formula, symmetry, system, method, average volume per atom [Å³/atom], experimental value
orthorhombic calcium zirconate, -, [010] axis strained uniaxially by -1.6%, rigid-ion Morse (force field), 12.8, unstrained CaZrO3 (Pnma): volume 12.87 Å³/atom (diffraction)
tetragonal WIr4, #87, -, SevenNet-l3i5 (machine-learned potential), 14.8, -